Calculated properties

| compound | space group | case | theory | remark | result | measured |
|---|---|---|---|---|---|---|
| Sc2Ge2Se5 | P-3m1, #164 | - | rev-vdW-DF2 | - | computed band gap 0.8 eV | - |
| ErNi4In | F-43m, #216 | - | DFT (PBEsol) | doubtful | density of states within about 0.2 eV of the Fermi level 1.447 states/eV per atom; spin polarisation near the Fermi level -55.16 % | - |
| In2GaAlO6 | P-6m2, #187 | - | DFT (PBE) | - | hole mass (harmonic mean over directions) 1.824 m_e | - |
| CsKCl2 | R-3m, #166 | - | DFT (PBEsol) | - | static dielectric constant 6 | - |
| GaAlAsBi | Pmm2, #25 | uniaxial strain ∥ [001]: +2%, transverse dimensions constant | DFT (r2SCAN) | - | energy relative to the unstrained cell 2.840 meV/atom; uniaxial stress, positive in tension 1.727 GPa | - |
| HT-LiCoO2 | - | - | DFT (PBE) | - | volume 8 Å³ per atom | volume 8.04 Å³/atom (298 K, diffraction) |
| Ag2InGaS4 | I-4, #82 | - | PET-OMAD-S (machine-learned potential) | - | volume 22 Å³ per atom | - |
| BiSbTe3 | - | sheet, in-plane ε_xx = ε_yy = +0.75% | DFT (PBEsol) | - | computed smallest direct gap 0.992 eV | - |
| Eu2NiMoO6 | Fm-3m | - | PBE+U | - | volume 13 Å³ per atom | - |
| 2H-Si | - | - | DFT (PBEsol) | - | elastic constant C33 211.2 GPa; elastic constant C44 47.07 GPa; Poisson's ratio (Hill average) 0.236; Vickers hardness (empirical estimate) 9.085 GPa; longitudinal speed of sound in a polycrystal 8.651 km/s; transverse speed of sound in a polycrystal 5.087 km/s | Si (Fd-3m): microindentation hardness 1150 kgf/mm², longitudinal speed of sound 9.04 km/s, transverse speed of sound 5.34 km/s; Si (cubic, Fd-3m): Poisson's ratio 0.28 |
| KLaHfNbO6 | F-43m | - | DFT (PBEsol) | - | volume 13 Å³ per atom | - |
| WMoO6 | P4/n, #85 | +1% [100] uniaxial strain | DFT (PBEsol) | - | lattice constant c 7.930 Å; density 5.737 g/cm³; mean distance to the nearest neighbour 1.817 Å; shortest distance from Mo to its first shell of neighbours 1.732 Å; longest distance from Mo to its first shell of neighbours 1.896 Å; mean transverse strain -0.049 % | - |
| SrPbTi2O6 | I4mm, #107 | -0.75% [001] uniaxial strain | DFT (PBEsol) | - | computed smallest direct gap 2.047 eV | - |
| Cs2O | R-3m | -1.5% uniaxial strain along [1-100] | DFT (PBE) | - | lowest optical phonon at the zone centre (negative if imaginary) 46.44 cm⁻¹ | - |
| In3NPAs | Imm2, #44 | - | DFT (PBEsol) | - | volume 22 Å³ per atom | - |
| B2 ZnPd | Pm-3m | - | DFT (PBEsol) | - | volume 14 Å³ per atom | ZnPd (P4/mmm): volume 14.06 Å³/atom (diffraction) |